Simulation summary

SevenNet-l3i5 (machine-learned potential) run on trigonal Pb2GeSn (P3m1) (remark: without LO-TO splitting) finished: maximum zone-center phonon frequency (no LO-TO splitting) = 207 cm-1
GGA-PBEsol run on YInN2 (R-3m), at 4.5 GPa finished: volume change = -2.439 %
r²SCAN run on tetragonal Ba2ZrPbO6 (P4/mmm) finished: calculated E_g^dir = 2.296 eV
PBE+D3(BJ) run on monoclinic TeSe5 (C2), -2.4% biaxial strain in the (001) plane finished: longest Te–neighbour distance in the first coordination sphere = 2.653 Å, (001) out-of-plane strain = 1.549 %
GGA-PBE run on In3Ga2AlN6 (Cm) finished: a-axis length = 12.44 Å, unit-cell parameter b = 3.369 Å, c lattice constant = 8.080 Å, calculated density = 6.041 g/cm^3, average nearest-neighbor distance ⟨d_NN⟩ = 2.016 Å, lattice angle β of the conventional cell = 105.0 °
PBE+U run on orthorhombic BaV2Nb2O9 (Cmc2_1) finished: highest spin magnetic moment among all atomic sites = 1.910 μ_B
PET-OMAD-S (machine-learned potential) run on rock-salt LiCl (Fm-3m), +1.6% biaxial strain in the (110) plane finished: V/N = 16.6 Å³ per atom; vs observed: unstrained LiCl (Fm-3m): volume = 17.00 Å³/atom (diffraction)
GGA-PBEsol run on Si5GeN8 (Cc), -0.8% uniaxial strain along [100] finished: harmonic average of the effective mass of holes over crystal directions = 1.416 m_e, strain energy per atom = 0.694 meV atom⁻¹, uniaxial stress (tension positive) = -2.449 GPa
GGA-PBE run on monoclinic ScInAl2N4 (Pm), +0.5% biaxial strain in the (100) plane finished: calculated energy band gap = 2.21 eV
GW (G0W0@PBE) run on tetragonal hafnium oxide, at 12 GPa finished: calculated E_g^dir = 6.418 eV; vs observed: HfO2 (monoclinic, P21/c) at ambient pressure: smallest direct gap = 5.61 eV (powder, 300 K, diffuse reflectance)
GGA-PBE run on hexagonal La5AgPb3 (P6_3/mcm), +2.4% biaxial strain in the (10-10) plane, other dimensions held finished: strain energy per atom = 10.76 meV atom⁻¹, mean in-plane stress (negative in compression) = 2.129 GPa
GGA-PBE run on cubic BaSnO3 (Pm-3m), -0.5% uniaxial strain along [001] finished: calculated density = 6.907 g/cm^3, average nearest-neighbor distance ⟨d_NN⟩ = 2.261 Å, minimum first-shell coordination distance d_min of Sn = 2.082 Å, longest Sn–neighbour distance in the first coordination sphere = 2.095 Å, mean strain normal to the load axis = 0.115 %; vs observed: unstrained BaSnO3 (Pm-3m): density = 7.24 g/cm³
GGA-PBE run on ZnHfO3 (R3c) finished: bulk modulus K = 164 GPa
GGA-PBE run on W2CoPtP2 (Pmn21), -0.5% biaxial strain in the (001) plane finished: V/N = 13.5 Å³ per atom
GGA-PBEsol run on monoclinic CdZn4O5 (Cm) (remark: doubtful: the gap is so narrow that the bands may be inverted) finished: harmonic average of the effective mass of holes over crystal directions = 0.183 m_e
r²SCAN run on trigonal HfSiC2 (P3m1) (remark: doubtful: it includes the strain energy of another functional's geometry) finished: formation energy per atom = -0.24 eV atom⁻¹
HSE06@PBE run on HfGeO4 (Cmmm) finished: calculated E_g^dir = 3.558 eV
revPBE run on O3-NaCoO2 (R-3m), at 10 GPa finished: calculated E_g^dir = 1.078 eV
DFT-LDA run on cubic Al3InN4 (Pm-3m), at 3 GPa finished: calculated energy band gap = 2.01 eV
PET-OMat-S+D3(BJ) (machine-learned potential) run on tetragonal silica (SiO2) (I-4m2), +1.5% biaxial strain in the (100) plane finished: strain energy per atom = 3.515 meV atom⁻¹, mean in-plane stress (negative in compression) = 1.762 GPa
LDA+U run on trigonal Cu2ScGaO4 (P-3m1) finished: harmonic average of the effective mass of holes over crystal directions = 2.816 m_e
GGA-PBE run on hexagonal TaNbN2 (P-6m2), +2.4% uniaxial strain along [1-100] finished: mean strain normal to the load axis = -0.478 %
DFT-LDA run on orthorhombic WRuO4 (Cmmm) finished: average DOS within approximately ±0.2 eV of the Fermi level = 0.510 states/eV per atom
GGA-PBE run on orthorhombic ZrHfGe2 (Pmmn) finished: V/N = 19.2 Å³ per atom